First-principles data

| crystal | symmetry | system | method | remark | volume per atom [Å3/atom] | observed |
|---|---|---|---|---|---|---|
| TlInV2O6 | R-3 | R-3 order with 0% unlike pairs | PET-OMat-S (machine-learned potential) | - | 25.2 | - |
| ordered PbZr0.5Ti0.5O3 | Pmm2 | -0.5% equibiaxial strain in (001) | PBEsol | - | 13.6 | - |
| Sb | Fm-3m | - | LAK | - | 29.2 | volume 24.49 Å³/atom (diffraction) |
| O9 Te2 V2 | Fdd2 | +1.5% equibiaxial strain in (001) | PBEsol | - | 13.1 | unstrained O9 Te2 V2 (Fdd2): volume 13.21 Å³/atom (diffraction) |
| Ag2 Mg1 Sc1 | Fm-3m | -3.6% equibiaxial strain in (110) | PET-OMAD-S (machine-learned potential) | - | 17.6 | - |
| Ag2 Mg1 | Immm | ε_[001] = -1.5%, uniaxial | EAM (force field) | doubtful: it relaxed to a cell whose proportions differ from the given one's by over 8% | 18.6 | - |
| HfTaMoC3 | P-3m1 | at 5 GPa | PBEsol | - | 10.9 | - |
| α-quartz SiO2 | P3221 | -1.5% biaxial strain in the (0001) plane | non-SCC DFTB (tight binding) | - | 11.9 | unstrained SiO2 (P3121): volume 12.58 Å³/atom (diffraction) |
| Ag1 In1 Se2 | I4/mcm | - | r2SCAN | - | 23.8 | Ag1 In1 Se2 (I-42d): volume 27.00 Å³/atom (diffraction) |
| Li1 Mg2 | P-62m | - | PET-OMat-S (machine-learned potential) | - | 21.5 | - |
| Fe1 Ni1 Pd1 Pt1 | P4/mmm | -1.2% equibiaxial strain in (001) | MACE-MPA-0 (machine-learned potential) | - | 13.7 | - |
| B27 TiSi | - | +3.6% equibiaxial strain in (001) | PBEsol | - | 15.3 | - |
| ordered Hg0.25Zn0.75Se0.5Te0.5 | Pmm2 | +1% equibiaxial strain in (001) | PBEsol | - | 26.7 | - |
| TiSiC2 | P3m1 | -0.75% biaxial strain in the (0001) plane | PBEsol | - | 11.4 | - |
| Co1 Ir3 Sn4 | R3 | - | PET-OMat-S (machine-learned potential) | - | 17.4 | - |
| Cl1 P1 Sc2 | Fmmm | 9 GPa | r2SCAN | - | 18.0 | - |